First-principles data

When CuAuRe2O8 (space group I-4, No. 82) is calculated with HSE06, the computed direct band gap is 1.856 eV.
We ran MACE-MPA-0 (machine-learned potential) on GdBiV2O8 (space group I-4m2, No. 119) and found that its G_VRH is 34.93 GPa, its Young's modulus E in the Hill approximation is 94.69 GPa, its stiffness matrix element C11 is 182.9 GPa, its stiffness matrix element C12 is 39.14 GPa, its stiffness matrix element C13 is 77.98 GPa and its stiffness matrix element C33 is 258.7 GPa.
When BaAg2TiTe4 (space group Cmm2) (at 4 GPa) is calculated with PBE, the a is 7.835 Å, the lattice constant b is 10.16 Å, the c-axis length is 5.907 Å, the ρ is 6.437 g/cm^3, the average nearest-neighbor distance ⟨dNN⟩ is 2.737 Å and the mean bond length between the Ti site and its 4 nearest neighbours is 2.582 Å.
We ran MACE-MPA-0 (machine-learned potential) on ordered Sn0.5Ge0.25Si0.25 (space group Pm, No. 6) (ε_[001] = -1%, uniaxial) and found that its volume per atom is 28.1 Å³/atom.
We ran PET-OMat-S+D3(BJ) (machine-learned potential) on ordered InSe0.75S0.25 (space group Cm, No. 8) and found that its volume per atom is 28.5 Å³/atom.
When ordered InAs0.5P0.5 (space group P3m1, No. 156) ((0001) plane strained biaxially by +2%, remaining dimensions unchanged) is calculated with r2SCAN, the ΔE vs. the undeformed cell is 9.724 meV per atom and the mean in-plane normal stress in the tension-positive convention is 2.780 GPa.
Measurements on TiFe2 (P63/mmc) find an ordered moment of 1.4 μB (for Fe, the largest, on the 6h site, at 4 K). When C14 Laves phase TiFe2 ((0001) plane strained biaxially by -2.4%) is calculated with RPBE (remark: doubtful), the N(E) within ~0.4 eV of EF is 1.100 states/eV per atom, the spin polarisation in the vicinity of the Fermi level is -8.94 %, the largest local spin magnetic moment μ_spin is 1.767 μB, the ΔE vs. the undeformed cell is 14.96 meV per atom and the mean in-plane normal stress in the tension-positive convention is -7.357 GPa.
When ZrW3Si4 (space group Cmc21, No. 36) is calculated with MACE-MPA-0 (machine-learned potential), the min. optical phonon freq. at Γ (imag. as negative) is -58.31 cm-1.
We ran PBEsol on InAlPAs (space group Pmm2, No. 25) (remark: doubtful) and found that its low-frequency dielectric constant is 13.2.
When Mn2FeCo (space group P4/mmm) (+2% uniaxial strain along [001]) is calculated with PBEsol, the mean ε_trans is -0.772 %.
We ran r2SCAN+D3(BJ) on CdSnAs2 (space group R-3m, No. 166) and found that its compression modulus is 76 GPa.
In the lab, unstrained WO3 (P21/c) shows a band gap of 2.62 eV. We ran r2SCAN on WO3 (space group P4/nmm) (-3% biaxial strain in the (001) plane, other dimensions held) and found that its computed band gap Eg is 0.95 eV.